DFT-PBEsol predicts that a neutral Al vacancy in orthorhombic Al2 Bi1 O8 Sb1 in Cmmm, no. 65 (24-atom cell) has a M_tot per cell of 2.949 μB and a largest local magnetic moment (spin contribution) of 0.423 μB.
DFT-HSE06 gives stannite Cu2HgGeS4 in I-42m, no. 121 a calculated largest energy gap near the Fermi level of 1.087 eV and a calculated electronic gap between occupied and empty levels of 1.087 eV. In experiments on Cu2HgGeS4 (high-temperature orthorhombic, Pmn21), the band gap is 1.6 eV.
r2SCAN+SOC predicts that the (100) surface of TaVMo in P4/nmm (6.2 Å film) has a mean density of states in a window of roughly ±0.2 eV centred on EF of 0.896 states/eV per atom.
DFT-HSE06 predicts that monoclinic In2 O5 Sr2 in C2/m, no. 12 has a formation enthalpy of -2.10 eV atom⁻¹.
DFT-PBEsol gives monoclinic O6 Sr1 Ta2 in C2/m, no. 12 a calculated bandgap energy of 4.14 eV. Measurements on O6 Sr1 Ta2 (phase not stated) find a band gap of 4.4 eV (powder).
HSE12 gives Pd substituting for Rh in tetragonal Pt2 Rh1 in I4/mmm, no. 139 (1 in 9) a mean density of states in a window of roughly ±0.4 eV centred on EF of 0.950 states/eV per atom.
DFT-r2SCAN gives a neutral B vacancy (4-fold site) in rhombohedral B3 V1 in R-3m, no. 166 (32-atom cell) an average nearest-neighbor outward relaxation at the defect site of -0.007 Å and a maximum host-atom displacement Δr_max of 0.158 Å.
DFT-PBEsol gives Au substituting for Pd in orthorhombic Al2 Pd1 Ti3 in Cmmm, no. 65 (1 in 6) a mean density of states in a window of roughly ±0.4 eV centred on EF of 0.984 states/eV per atom.
SevenNet-l3i5 (machine-learned potential) predicts that orthorhombic Hf1 O1 Ti2 in Cmmm, no. 65 has a B0 of 148 GPa.
DFT-PBEsol predicts that a neutral Ga vacancy in tetragonal Ga1 Sb1 Zr4 in P4/mcc, no. 124 (24-atom cell) has a mean density of states in a window of roughly ±0.4 eV centred on EF of 0.731 states/eV per atom.
DFT-r2SCAN predicts that Ti substituting for In in WZ InP (1 in 24) has a M_tot per cell of 1 μB and a largest local magnetic moment (spin contribution) of 0.778 μB.
DFT-r2SCAN gives the (001) face of tetragonal Au8 Cu1 in I4/mmm, no. 139 (5.9 Å film) (remark: doubtful) a workfunction of 5.02 eV.
DFT-r2SCAN gives the (100) face of tetragonal Nb6 Rh1 W1 in I4/mmm, no. 139 (6.8 Å film) a γ_surf of 2.53 J m-2.
DFT-PBEsol predicts that tetragonal Ga1 Sb1 Sn2 in I-42d, no. 122 (remark: without LO-TO splitting) has an ω_max(Γ) of 223 1/cm.
DFT-r2SCAN gives monoclinic Al3 C9 Ta11 Ti1 in Cm, no. 8 (far pair) a minimum Ti–Ti separation of 7.177 Å.
DFT-r2SCAN predicts that tetragonal As1 Te1 U1 in P4/nmm, no. 129 has a formation enthalpy of -1.02 eV atom⁻¹.
rev-vdW-DF2 predicts that a 2D sheet of 1T-TiS2 (1 layer) has a mean density of states in a window of roughly ±0.2 eV centred on EF of 0.211 states/eV per atom.
r2SCAN+D3(BJ)-ATM predicts that a neutral Al antisite on the Hf site (6-fold site) in hexagonal Al1 Hf3 N2 in P63/mmc, no. 194 (48-atom cell) has a mean density of states in a window of roughly ±0.4 eV centred on EF of 0.346 states/eV per atom.
DFT-PBEsol predicts that monoclinic K2 Li1 Na1 O4 Pb1 in Cm, no. 8 has a CBM effective mass of 0.40 m_e.
DFT (LDA) predicts that a 2D sheet of trigonal Co1 O8 Re2 in P-3m1, no. 164 (2 layers) has a workfunction of 6.80 eV.
r2SCAN+D3(BJ)-ATM gives In substituting for Sn in tetragonal Pd9 Sn2 V1 in P4/mmm, no. 123 (1 in 4) an energy of substitution of -0.05 eV.
PET-OMat-S (machine-learned potential) predicts that the (100) face of monoclinic Ag1 Pt4 in C2/m, no. 12 (12.2 Å film) has a γ_surf of 1.67 J m-2.
DFT-HSE06 predicts that the (001) surface of Ta10W in C2/m (12.3 Å film) has a mean density of states in a window of roughly ±0.2 eV centred on EF of 0.916 states/eV per atom.
DFT-PBEsol predicts that Ti substituting for vanadium (site 1 of 2) in rhombohedral Nb1 O6 Ta1 V2 in R3, no. 146 (1 in 8) has a mean density of states in a window of roughly ±0.4 eV centred on EF of 0.469 states/eV per atom, a spin polarization around the Fermi energy of -15.04 %, a M_tot per cell of 10.64 μB and a largest local magnetic moment (spin contribution) of 1.403 μB.
DFT-PBEsol gives Se substituting for Cl in FrCdCl3 in P63/mmc (1 in 18) an energy of substitution of 2.77 eV.
DFT-PBEsol predicts that the (010) face of monoclinic Cr1 Cu2 Na2 Te4 in C2/m, no. 12 (7.9 Å film) has a net spin moment of 0.31 μ_B/atom.
DFT-PBEsol gives tetragonal Ag2 Au1 N1 Te4 in P-421m, no. 113 a V/N of 25.9 A^3/atom.
r2SCAN+D3(BJ)-ATM predicts that O substituting for C (site 1 of 2) in rhombohedral C3 Ti5 V2 in R-3m, no. 166 (1 in 12) (remark: doubtful: the cells may differ in a second way, such as a distortion that only some of them made, so their differences needn't come from the stated change) has an energy of substitution of -4.40 eV.
DFT-HSE06 predicts that P substituting for S (2-fold site) in a sheet of S3 Sn2 (1 in 18) has a calculated largest energy gap near the Fermi level of 0.811 eV and a calculated electronic gap between occupied and empty levels of 0.000 eV.
SCAN+rVV10 gives the (110) surface of Hf2MoPtSi2 in Pmc21 (10.1 Å film) (remark: doubtful: it includes the strain energy of another functional's geometry) a γ_surf of 2.78 J m-2.
DFT-r2SCAN predicts that Cr substituting for Mn in tetragonal B2 Mn1 Rh5 Sc2 in P4/mbm, no. 127 (1 in 4) (remark: not the ground state) has an energy of substitution of 1.02 eV.
HISS gives the (100) surface of BaH2TeO2F4 in Pmn21 (4.1 Å film) a calculated smallest valence-to-conduction band gap at the same k-point of 7.295 eV. Experimentally, bulk BaH2TeO2F4 (Pmn21) has an optical gap of 5.9 eV.